Calculations on Y2CuAgSe4 in Pm (+1.2% (001) biaxial strain) with DFT-r2SCAN yield a cell parameter a of 6.678 angstrom, a unit cell dimension b of 4.200 angstrom, a length of lattice vector c of 7.135 angstrom, a ρ of 5.519 g cm⁻³, a mean NN distance of 2.587 angstrom and a shortest center-to-vertex distance in the Ag coordination polyhedron of 2.585 angstrom.
Calculations on ScSe3 in Cmcm with r2SCAN+D3(BJ) yield a cell parameter a of 3.786 angstrom, a unit cell dimension b of 23.40 angstrom, a length of lattice vector c of 3.786 angstrom, a ρ of 5.582 g cm⁻³ and a mean NN distance of 2.737 angstrom.
In experiments on C5H3Cl2HgI2N (C2/c), a = 30.27, b = 4.266, c = 18.671 Å (single crystal, 110 K, single-crystal X-ray diffraction, on the paper's own axes). With r2SCAN+D3(BJ), we obtain for C5H3Cl2HgI2N in C2/c a cell parameter a of 30.09 angstrom, a unit cell dimension b of 4.300 angstrom, a length of lattice vector c of 18.59 angstrom, a ρ of 3.672 g cm⁻³, a mean NN distance of 1.565 angstrom and a conventional unit cell angle β of 115.1 °.
Experiment gives unstrained B2O3 (B2O3-I (hexagonal), P3121) a density of 2.56 g/cm³. Experiment gives unstrained B2O3 (P3121) a = 4.336, c = 8.34 Å. Calculations on alpha-B2O3 in P3121 (+1.5% uniaxial strain along [0001]) with DFT-r2SCAN yield a cell parameter a of 4.343 angstrom, a length of lattice vector c of 8.480 angstrom, a ρ of 2.503 g cm⁻³, a mean NN distance of 1.368 angstrom, a shortest center-to-vertex distance in the B coordination polyhedron of 1.366 angstrom and a longest center-to-vertex distance in the B coordination polyhedron of 1.374 angstrom.
Calculations on Pb3SnSe4 in C2/m (under 2 GPa) with DFT-HSE06 yield a cell parameter a of 14.21 angstrom, a unit cell dimension b of 4.282 angstrom, a length of lattice vector c of 7.423 angstrom, a ρ of 7.885 g cm⁻³, a mean NN distance of 3.006 angstrom and a shortest center-to-vertex distance in the Pb coordination polyhedron of 3.035 angstrom.
With DFT-r2SCAN, we obtain for Ca2TaO3 in Immm (under 12 GPa) a cell parameter a of 3.046 angstrom, a unit cell dimension b of 4.513 angstrom, a length of lattice vector c of 10.08 angstrom, a ρ of 7.407 g cm⁻³, a mean NN distance of 2.244 angstrom and a shortest center-to-vertex distance in the Ca coordination polyhedron of 2.257 angstrom.
Calculations on ZrSnS2Se2 in Cm (-1.5% (010) biaxial strain) with DFT-r2SCAN yield a cell parameter a of 12.94 angstrom, a unit cell dimension b of 7.632 angstrom, a length of lattice vector c of 7.396 angstrom, a ρ of 4.769 g cm⁻³, a mean NN distance of 2.584 angstrom and a shortest center-to-vertex distance in the Sn coordination polyhedron of 2.616 angstrom.
With HSE06+D3, we obtain for C6H11NO5 in P1 (under 4 GPa) a cell parameter a of 5.226 angstrom, a unit cell dimension b of 5.580 angstrom, a length of lattice vector c of 6.153 angstrom, a ρ of 1.823 g cm⁻³, a mean NN distance of 1.077 angstrom and a shortest center-to-vertex distance in the N coordination polyhedron of 1.036 angstrom.
Calculations on TaTi2S2Se4 in Cm with r2SCAN+D3(BJ) yield a cell parameter a of 6.024 angstrom, a unit cell dimension b of 10.43 angstrom, a length of lattice vector c of 6.042 angstrom, a ρ of 5.745 g cm⁻³, a mean NN distance of 2.484 angstrom and a conventional unit cell angle β of 90.17 °.
With DFT-PBEsol, we obtain for SrAl2ZrO6 in P4/mmm a cell parameter a of 3.685 angstrom, a length of lattice vector c of 7.396 angstrom, a ρ of 5.437 g cm⁻³ and a mean NN distance of 1.982 angstrom.
When HfTe2 (P-3m1) is measured, a = 3.951, c = 6.658 Å. With r2SCAN+D3(BJ), we obtain for CdI2-type hafnium ditelluride a cell parameter a of 3.967 angstrom, a length of lattice vector c of 6.758 angstrom, a ρ of 7.819 g cm⁻³, a mean NN distance of 2.878 angstrom, a shortest center-to-vertex distance in the Te coordination polyhedron of 2.878 angstrom and a longest center-to-vertex distance in the Te coordination polyhedron of 2.878 angstrom.
With DFT-HSE06, we obtain for InAlPAs in P3m1 a cell parameter a of 4.071 angstrom, a length of lattice vector c of 6.736 angstrom, a ρ of 4.255 g cm⁻³, a mean NN distance of 2.477 angstrom, a shortest center-to-vertex distance in the As coordination polyhedron of 2.452 angstrom and a longest center-to-vertex distance in the As coordination polyhedron of 2.568 angstrom.
Calculations on LaGa6Al in P4/mmm (+3% [110] uniaxial strain) with DFT-r2SCAN yield a cell parameter a of 4.680 angstrom, a length of lattice vector c of 7.317 angstrom, a ρ of 6.064 g cm⁻³, a mean NN distance of 2.655 angstrom, a shortest center-to-vertex distance in the Al coordination polyhedron of 2.674 angstrom and a longest center-to-vertex distance in the Al coordination polyhedron of 2.674 angstrom.
Calculations on PtCuAl in Imma (at 2.5 GPa) with DFT-r2SCAN yield a cell parameter a of 4.691 angstrom, a unit cell dimension b of 5.169 angstrom, a length of lattice vector c of 6.539 angstrom, a ρ of 11.96 g cm⁻³, a mean NN distance of 2.482 angstrom and a shortest center-to-vertex distance in the Pt coordination polyhedron of 2.709 angstrom.
With DFT-r2SCAN, we obtain for Y4SiGeS2 in Cmmm a cell parameter a of 8.087 angstrom, a unit cell dimension b of 11.40 angstrom, a length of lattice vector c of 4.038 angstrom, a ρ of 4.644 g cm⁻³ and a mean NN distance of 2.848 angstrom.
Calculations on PdPtSn2S6 in Cm with r2SCAN+rVV10 yield a cell parameter a of 14.81 angstrom, a unit cell dimension b of 3.592 angstrom, a length of lattice vector c of 9.307 angstrom, a ρ of 5.189 g cm⁻³, a mean NN distance of 2.365 angstrom and a conventional unit cell angle β of 109.1 °.
Calculations on Cd2Zn3S2Te3 in R3m (-2% (0001) biaxial strain) with DFT-HSE06 yield a cell parameter a of 4.177 angstrom, a length of lattice vector c of 53.20 angstrom, a ρ of 5.378 g cm⁻³, a mean NN distance of 2.542 angstrom, a shortest center-to-vertex distance in the Te coordination polyhedron of 2.607 angstrom and a longest center-to-vertex distance in the Te coordination polyhedron of 2.795 angstrom.
With DFT-r2SCAN, we obtain for InH3 (indium trihydride) in R-3c (under 10 GPa) a cell parameter a of 4.477 angstrom, a length of lattice vector c of 12.66 angstrom, a ρ of 5.342 g cm⁻³, a mean NN distance of 1.884 angstrom and an average distance from the In site to its 6 nearest neighbors of 1.884 angstrom.
Measurements on FeB (Pnma) find a = 5.501, b = 2.948, c = 4.06 Å (powder X-ray diffraction, on the paper's own axes) and a density of 6.75 g/cm³. Calculations on FeB (iron monoboride) in Pnma (moments aligned ferromagnetically) with DFT-PBEsol yield a cell parameter a of 5.315 angstrom, a unit cell dimension b of 2.941 angstrom, a length of lattice vector c of 3.958 angstrom, a ρ of 7.157 g cm⁻³ and a mean NN distance of 1.955 angstrom.
With DFT-HSE06, we obtain for Li2HgSiS3Se in Cm (Cm ordering, 67% unlike pairs) a cell parameter a of 7.888 angstrom, a unit cell dimension b of 7.805 angstrom, a length of lattice vector c of 6.779 angstrom, a ρ of 4.055 g cm⁻³ and a mean NN distance of 2.273 angstrom.
Calculations on Ge6SSe2Te3 in C2/m with DFT-r2SCAN yield a cell parameter a of 21.14 angstrom, a unit cell dimension b of 4.080 angstrom, a length of lattice vector c of 7.035 angstrom, a ρ of 5.849 g cm⁻³, a mean NN distance of 2.817 angstrom and a conventional unit cell angle β of 109.3 °.
Calculations on Sc7Ni2Te2 in Imm2 (-3% [100] uniaxial strain) with DFT-r2SCAN yield a cell parameter a of 3.561 angstrom, a unit cell dimension b of 14.46 angstrom, a length of lattice vector c of 9.087 angstrom, a ρ of 4.879 g cm⁻³, a mean NN distance of 2.697 angstrom and a shortest center-to-vertex distance in the Ni coordination polyhedron of 2.580 angstrom.
Calculations on Sr2MgNbO6 in C2/m (+3% (001) biaxial strain) with DFT-r2SCAN yield a cell parameter a of 10.09 angstrom, a unit cell dimension b of 5.820 angstrom, a length of lattice vector c of 5.644 angstrom, a ρ of 4.852 g cm⁻³, a mean NN distance of 2.133 angstrom and a shortest center-to-vertex distance in the Nb coordination polyhedron of 1.988 angstrom.
Calculations on Ba3Cu2O5 in Immm with DFT-r2SCAN yield a cell parameter a of 3.802 angstrom, a unit cell dimension b of 4.076 angstrom, a length of lattice vector c of 20.96 angstrom, a ρ of 6.329 g cm⁻³ and a mean NN distance of 2.184 angstrom.